DFT results

In3Cd2RhCe in P-4m2, (100) biaxial strain, ε = +2%; GGA-PBEsol; mean atomic volume 23.0 Å3/atom
MoW4NbC6 in P-6m2, (0001) biaxial strain, ε = -2%; PET-MAD-S 1.6 (machine-learned potential); strain energy Es 17.71 meV/atom; average in-plane stress (tensile positive) -13.45 GPa
MgNaHBr2 in P2/m; HSE06@PBE; computed lowest direct bandgap 5.054 eV
Sc2O3 in R-3, pressurized to 4 GPa; GGA-PBEsol; mean atomic volume 11.8 Å3/atom [lab value: Sc2O3 (Ia-3) at ambient pressure: volume = 11.92 Å³/atom (diffraction)]
GaScYN3 in P3m1; r2SCAN meta-GGA; effective mass of electrons 0.39 m_e
InCo2Tb6 in Immm; GGA-PBE; formation energy per atom -0.26 eV atom⁻¹
HfS2 in P4_2/nmc; DFT-LDA; ρ 6.970 g/cm^3; mean nearest-neighbour distance 2.496 angstrom; cell length a 4.300 angstrom; unit-cell edge length c 6.253 angstrom; S-site bond length averaged over the 10 nearest neighbours 2.932 angstrom [lab value: HfS2 (hexagonal, P-3m1): density = 6.03 g/cm³ (theoretical density)]
NiPtCoAl in Pmmm, -1% [001] uniaxial strain; GGA-PBEsol; cell length a 3.639 angstrom; unit cell dimension b 3.671 angstrom; unit-cell edge length c 3.667 angstrom; ρ 11.51 g/cm^3; mean nearest-neighbour distance 2.583 angstrom; distance from aluminum to the closest atom in its first coordination shell 2.583 angstrom